Computed values

[r²SCAN] TiSn₃S₄Se₄ (space group Cm, monoclinic): lattice constant a = 12.64 Å, lattice constant b = 7.576 Å, lattice constant c = 7.396 Å
[SevenNet-0 (machine-learned potential)] TiSiO₄ (titanium orthosilicate) (space group Cmmm, orthorhombic), (010) surface, 9.5 Å thick film: surface energy = 0.97 J/m2
[MACE-MPA-0 (machine-learned potential)] TaNbRu2 (space group P4/mmm): elastic constant C44 = 42.53 GPa, Poisson's ratio (Hill average) = 0.354, longitudinal speed of sound in a polycrystal = 4.874 km/s, transverse speed of sound in a polycrystal = 2.317 km/s, elastic Debye temperature = 306.6 K
[r²SCAN] CoCuAl₂(110) surface (space group P4/mmm, tetragonal), 4.0 Å thick film: density of states within about 0.2 eV of the Fermi level = 0.326 states/eV per atom, spin polarisation near the Fermi level = -7.15 %, largest spin moment on one atom = 1.274 μB
[PBE0@PBE] γ-indium monoselenide, two-dimensional (2D) nanosheet, 2-layer: theoretical band gap = 2.24 eV [lab value: InSe (R3m): band gap = 1.62 eV (nanostructure, 4 layers, 300 K, Photoluminescence)]
[LDA] Cs₂CdSeSO₆ (space group R3m, rhombohedral): bulk modulus = 51 GPa
[PBE] ordered Ge₁.₅Si₁.₅N₄ (space group P6̄, hexagonal), N-site C (next to 2 Ge and 1 Si), 1/16 substitution: net spin moment of the cell = 1 μB, largest spin moment on one atom = 0.236 μB
[HSE06@PBE] KAlMo₂O₈ (potassium aluminum molybdate) (space group P3̄m1, trigonal), (101̄0) surface, 9.7 Å thick film: electron affinity = 5.42 eV